r²SCAN+rVV10 run on PbSnMo2S6 (space group Pc) finished: net spin moment = 0.0 μB per atom
r²SCAN+U+rVV10 run on VCl2 (space group Pbcm) finished: crystal density = 3.12 g cm⁻³, energy relative to the most stable decomposition products = 153 meV atom⁻¹ [experiment: VCl2 (hexagonal, P-3m1): density 3.09 g/cm³]
r²SCAN run on Ti4Be4Al (space group Immm) finished: theoretical electronic band gap = 0.0 eV
HSE06 run on LiAl3Sb2Te2 (space group F-43m) finished: theoretical direct gap Eg^dir = 1.32 eV
r²SCAN+U run on Sr2CoZr2O7 (space group Cmcm) finished: theoretical electronic band gap = 2.6 eV
r²SCAN run on Na2GeO2Te (space group P21) finished: crystal density = 3.55 g cm⁻³, energy relative to the most stable decomposition products = 56 meV atom⁻¹, cohesive energy per atom = 3.80 eV atom⁻¹
PBE run on HfO2 (space group P-3m1), spin-unpolarized finished: atomic volume = 17 Å^3/atom [experiment: HfO2 (P21/c): volume 11.53 Å³/atom (diffraction)]
HSE06 run on Lu2TeO6 (space group Pnnm) finished: formation energy per atom = -2.6 eV atom⁻¹
r²SCAN+rVV10 run on PbMgGe2O6 (space group C2/m) finished: atomic volume = 13 Å^3/atom
r²SCAN run on Mg(N3)2 (space group P2/m) finished: crystal density = 1.68 g cm⁻³, energy relative to the most stable decomposition products = 287 meV atom⁻¹, cohesive energy per atom = 4.29 eV atom⁻¹
PBE run on La4Os3 (space group I-43d) finished: formation energy per atom = 0.2 eV atom⁻¹
PBEsol, Reuss's bound at 300 K run on SrPbZr2S6 (space group Pmc21) finished: PBEsol-calculated K_Reuss at 300 K = 73 GPa
r²SCAN+rVV10 run on BiInSe3 (space group Pnma) finished: formation energy per atom = -0.6 eV atom⁻¹
r²SCAN+U run on MgMn2TiO6 (space group R3) finished: net spin moment = 0.8 μB per atom
r²SCAN+rVV10 run on Sr2YS3 (space group Immm) finished: crystal density = 4.06 g cm⁻³, energy relative to the most stable decomposition products = 49 meV atom⁻¹, cohesive energy per atom = 5.29 eV atom⁻¹, density of states at the Fermi level = 0.29 per eV per atom
an optimally tuned hybrid (PBE-based) run on calcite CaCO3 finished: theoretical difference between the minimum direct gap and the fundamental gap with the optimally tuned hybrid functional = 0.26 eV, short-range HFX fraction αSR (tuned) = 36.3 %, Wannier function spread (tuning orbital) = 1.56 Å²
HSE06 run on CuTaS3 (space group Pnma) finished: theoretical electronic band gap = 1.1 eV [experiment: band gap 1.24 eV (photoluminescence)]
HSE06 run on Mg3B2N4 (space group Ibam) finished: theoretical direct gap Eg^dir = 3.90 eV
r²SCAN linear response run on CsCoS2 (space group Cmcm), transition: Néel finished: Curie-Weiss temperature from linear response = -1760 K
r²SCAN+U run on Fe2V2O5F3 (space group Pm) (remark: the magnetic order is undecided) finished: largest local moment = 3.93 μB, Js = 0.63 T, energy of the lowest non-ferromagnetic order relative to the ferromagnetic state = -90.5 meV per magnetic atom
AFQMC on cohesion (with the RPA's size correction) run on orthorhombic LiMgN finished: E_coh (AFQMC) = 3.48 eV atom⁻¹, correlation share of E_coh = 45 %
r²SCAN+rVV10 run on RbNaTe3 (space group Cmc21) finished: formation energy per atom = -0.7 eV atom⁻¹
r²SCAN run on Mg2MnH7 (space group P42nm), spin-unpolarized finished: atomic volume = 7 Å^3/atom
HSE06 run on BeGa3AsTe4 (space group P1) finished: theoretical direct gap Eg^dir = 2.09 eV